HSE06 gives Bi2La2NiPd (P-6m2) (remark: without LO-TO splitting) a highest optical phonon frequency at Γ of 176 cm⁻¹. r2SCAN predicts that AgAlY (C2/m) has a density of states within about 0.2 eV of the Fermi energy of 0.503 states/eV per atom, a Voigt–Reuss–Hill shear modulus of 41.73 GPa, an isotropic Young's modulus in the Voigt–Reuss–Hill (VRH) scheme of 106.8 GPa, a relative energy E_rel (reference: Imm2 structure) of 27.46 meV/atom, a VRH Poisson's ratio of 0.280 and a vL (polycrystal) of 4.869 km s⁻¹. MS0 gives NbTi5 (P6/mmm) a formation enthalpy of 0.06 eV/atom. r2SCAN predicts that Ag2Cl6InLi (R3) has a conduction-band effective mass of 0.44 m_e. r2SCAN predicts that Ti2InGe (P4/mmm) has a calculated energy band gap of 0.00 eV. HSE06 gives SSeSn2Te2 (C2) (C2 ordered phase, 100% dissimilar pairs) a calculated energy band gap of 1.01 eV. SevenNet-0 (machine-learned potential) gives BaIn2O6Sn (R-3) a Voigt–Reuss–Hill shear modulus of 34.61 GPa, an isotropic Young's modulus in the Voigt–Reuss–Hill (VRH) scheme of 90.55 GPa, a C11 of 185.3 GPa, a C12 of 77.59 GPa, a C13 of 34.94 GPa and a C33 of 96.64 GPa. PBEsol gives CuLa2Sn6 (Amm2) (+3% biaxial strain parallel to (001)) a density of states within about 0.2 eV of the Fermi energy of 0.317 states/eV per atom, an E(ε) − E(0) of 17.41 meV/atom and an average of the two in-plane principal stresses (tension taken as positive) of 3.382 GPa. r²SCAN+SOC gives AuIn2 (Fm-3m) a V/N of 23.4 Å³/atom. Experimentally, AuIn2 (Fm-3m) has a volume of 22.91 Å³/atom (diffraction). MS1 gives C2N2Se2Sn (P-1) (at 1 GPa) (remark: doubtful) a directional harmonic mean hole mass ⟨1/mh*⟩⁻¹ of 0.570 m_e. LDA predicts that Mg2Ni (Fm-3m) has a lowest zone-centre optic mode frequency (negative when imaginary) of 209.2 cm⁻¹. LDA predicts that BiF3 (P6_3/mmc) has an optical transition energy (median) of 7.378 eV. r2SCAN predicts that C2SiW (R3m) (uniaxially strained by +1.6% along [1-100], zero transverse strain) has a ⟨dNN⟩ of 1.940 Å, a shortest Si nearest-neighbour distance of 1.880 Å and a longest center-to-vertex distance in the Si coordination polyhedron of 1.967 Å. MACE-MPA-0 (machine-learned potential) gives CrFeV (P4/nmm) a V/N of 12.1 Å³/atom. DD-PBE0 predicts that Al2O5Ti (Pnnm) has a calculated direct gap Eg,dir of 6.664 eV. HSE06 gives GaNbO4 (C2/m) (+4.5% biaxial strain in the (001) plane, other dimensions held) a calculated direct gap Eg,dir of 5.066 eV.